| Compound | Space group | Case | expt. | Method | Remark | Maximum zone-center phonon frequency (no LO-TO splitting) [cm^-1] |
|---|---|---|---|---|---|---|
| Cr3TaCN3 | P3m1 | -1.6% uniaxial strain along [0001] | - | PET-MAD-S 1.6 (machine-learned potential) | without LO-TO splitting | 735 |
| Ge2ZrTiO6 | P4mm | - | - | PBEsol | without LO-TO splitting | 814 |
| NbW | Cmmm | - | - | MACE-MPA-0 (machine-learned potential) | without LO-TO splitting | 208 |
| BaAlGaO3F2 | P-62c | - | - | SevenNet-l3i5 (machine-learned potential) | without LO-TO splitting | 747 |
| Ba2ScTaO6 | P4/mmm | - | - | MACE-MPA-0 (machine-learned potential) | without LO-TO splitting | 732 |
| gray tin (tin) | - | - | Sn (alpha-Sn, diamond structure, Fd-3m): highest zone-centre phonon = 197 cm⁻¹ (film, Raman spectroscopy) | GFN1-xTB (tight binding) | without LO-TO splitting | 215 |
| ScAlN2 | R-3m | -1% biaxial strain in the (11-20) plane | - | PBE | without LO-TO splitting | 681 |
| InSnTe2 | P4/mmm | - | - | vdW-DF-cx | without LO-TO splitting | 108 |
| β-tin silicon | I41/amd | +1.2% uniaxial strain along [110] | unstrained Si (diamond cubic, Fd-3m): highest zone-centre phonon = 520 cm⁻¹ (single crystal, micro-Raman) | r2SCAN | without LO-TO splitting | 313 |
| W2Mo | P-3m1 | +3% biaxial strain in the (0001) plane, other dimensions held | - | PBEsol | without LO-TO splitting | 199 |
| CuPt-ordered Ga2PAs | R3m | - | - | PET-OMat-S (machine-learned potential) | without LO-TO splitting | 338 |
| antimony telluride | - | nanosheet | - | PBE | without LO-TO splitting | 170 |
| Ga4PAs2Sb | Pmm2 | - | - | PBEsol | without LO-TO splitting | 348 |
| ZrTa4C5 | R-3m | - | - | PET-OMAD-S (machine-learned potential) | without LO-TO splitting | 691 |
| B2NAs | P-4m2 | -0.5% biaxial strain in the (110) plane | - | PBEsol | without LO-TO splitting | 841 |
| ScInN2 | R-3m | - | - | AM05 | without LO-TO splitting | 573 |
| WMoS2Te2 | P3m1 | +3% biaxial strain in the (0001) plane | - | PBE+D3(BJ) | without LO-TO splitting | 400 |
| NbMoS4 | P-6m2 | +3% biaxial strain in the (0001) plane | - | GFN1-xTB (tight binding) | without LO-TO splitting | 381 |
| In3GaAlSb5 | Cm | - | - | PBE | without LO-TO splitting | 292 |
| HgPdSi2 | Cmcm | - | - | PET-OMat-S (machine-learned potential) | without LO-TO splitting | 390 |
| In2GaPSb2 | I-4m2 | +2% uniaxial strain along [001] | - | PET-OMAD-S (machine-learned potential) | without LO-TO splitting | 282 |
| graphite (carbon) | P63/mmc | - | highest zone-centre phonon = 1588 cm⁻¹ (hexagonal graphite, infrared spectroscopy) | GFN1-xTB (tight binding) | without LO-TO splitting | 1505 |
| cubic BaTiO3 | Pm-3m | -2.4% biaxial strain in the (001) plane | unstrained BaTiO3 (P4mm): highest zone-centre phonon = 515 cm⁻¹ (single crystal, Raman) | PBEsol | without LO-TO splitting | 509 |
| rock-salt scandium nitride | Fm-3m | - | ScN (Fm-3m): highest zone-centre phonon = 340.7 cm⁻¹ (film, spectroscopic ellipsometry) | PET-MAD-S 1.6 (machine-learned potential) | without LO-TO splitting | 365 |